| compound | space group | case | method | remark | result | measured |
|---|---|---|---|---|---|---|
| trigonal Pb3S2Se | P-3m1 | - | MACE-MPA-0 (machine-learned potential) | - | elastic constant C44 34.29 GPa; Poisson's ratio (Hill average) 0.287; longitudinal speed of sound in a polycrystal 3.243 km/s; transverse speed of sound in a polycrystal 1.771 km/s; elastic Debye temperature 193.1 K | - |
| (11-20)-oriented WC-type niobium nitride surface | P-6m2 | 7.3 Å film | DFT (PBEsol) | - | work function 4.10 eV | NbN (phase not stated): work function = 3.92 eV |
| tetragonal ordered Ca3AsICl0.5Br1.5 | P-4m2 | - | SevenNet-l3i5 (machine-learned potential) | - | highest zone-centre vibration of the computed cell 204.0 cm⁻¹; energy of mixing from Ca6As2Cl3Br3 and Ca6As2I3Br3 in the P-4m2 structure 5.491 meV/atom | - |
| cubic Zr3TaC4 (zirconium tantalum carbide) | Pm-3m | - | DFT (PBEsol) | - | elastic Debye temperature 674.9 K | - |
| (101)-oriented CuAu-type NiPt surface | - | 17.4 Å film | PW91 | doubtful: it includes the strain energy of another functional's geometry | surface energy 1.66 J/m2 | - |
| WGeSi | I4mm | (100) surface, 6.5 Å film | DFT-LDA | doubtful: it includes the strain energy of another functional's geometry | surface energy 2.68 J/m2 | - |
| rhombohedral antimony | R-3m | - | r2SCAN meta-GGA | - | density of states within about 0.4 eV of the Fermi level 0.148 states/eV per atom | - |
| trigonal SrCa2F6 (strontium calcium fluoride) | P-3m1 | (10-10) surface, 6.8 Å film | HSE06@PBE | - | electron affinity 1.32 eV | - |
| (110)-oriented zircon-type hafnium silicate surface | - | 11.6 Å film | DFT (PBE) | - | electron affinity 3.28 eV | - |
| triclinic ordered Si0.25Ge0.75SSe | P1 | - | DFT (PBEsol) | doubtful: it includes the strain energy of another functional's geometry | energy of mixing from GeSSe and SiSSe in the Pc structure -10.37 meV/atom | - |
| vacancy-ordered double perovskite Cs2SnCl6 | Fm-3m | - | HSE06@PBE | - | computed band gap 3.99 eV | band gap = 3.9 eV (vacancy-ordered double perovskite) |
| W3Te5Se | - | sheet | Stillinger-Weber (force field) | doubtful: the cell and its end members may not have kept one structure | energy of mixing from WTe2 and WSe2 as such sheets 12.52 meV/atom | - |
| Cd2HgSTe2 | Imm2 | (010) surface, 4.5 Å film | HSE06@PBE | - | electron affinity 3.88 eV | - |
| (11-20)-oriented trigonal AlBN2 surface | P3m1 | 7.1 Å film | HSE06@PBE | - | computed band gap 3.68 eV | - |
| (11-20)-oriented CuPt-ordered Ga0.5Al0.5As surface | R3m | 6.1 Å film | DFT-LDA | - | computed band gap 0.31 eV | - |
| cubic Mg-Ag-Au compound Mg4AgAu3 | Im-3m | - | SevenNet-l3i5 (machine-learned potential) | - | volume 18.2 Å³/atom | - |
| tin monoxide (SnO) | - | point defect Sb_Sn in a sheet, 25% Sb | DFT (PBEsol) | doubtful | mean distance from the doped site to its 4 nearest neighbours 2.131 Å; change in area per atom 0.114 % | - |
| monoclinic ordered GeSn1.5Si0.5N4 | Pm | point defect C_N (site 3 of 8), 6.25% C | DFT (PBE) | - | computed widest gap near the Fermi level 0.599 eV; computed gap between filled and empty levels 0.599 eV | - |
| cubic Ti-Nb-Co compound TiNbCo4 | F-43m | vanadium substitutional on niobium, 1 in 4 | DFT (PBE) | doubtful | net spin moment of the cell 6.085 μB | - |
| β-Sn3N4 | P63/m | (0001) surface, 5.2 Å film | DFT (PBEsol) | doubtful: the cell's symmetry or starting geometry may have kept it from a lower structure | ionization energy 5.68 eV | Sn3N4 (Fd-3m): ionisation energy = 5.9 eV (film) |
| cubic cesium tin bromide | Pm-3m | - | revPBE | doubtful: it includes the strain energy of another functional's geometry | energy of formation -1.25 eV/atom | - |
| trigonal GeBi4Te7 | P-3m1 | - | rev-vdW-DF2 | - | lattice constant a 4.389 Å; lattice constant c 23.99 Å | a = 4.348 Å (trigonal) |
| monoclinic KNiS2 (potassium nickel sulfide) | C2/c | (001) surface, 10.2 Å film | DFT (PBE) | - | mean distance to the nearest neighbour 2.378 Å; distance between the film's outermost nuclei 9.475 Å; shortest distance between two atoms 2.053 Å | - |
| γ-aluminum hydride | - | - | SCAN | - | computed smallest direct gap 3.907 eV | AlH3 (R-3c): optical gap = 3.72 eV (powder, UV-vis diffuse reflectance absorption edge) |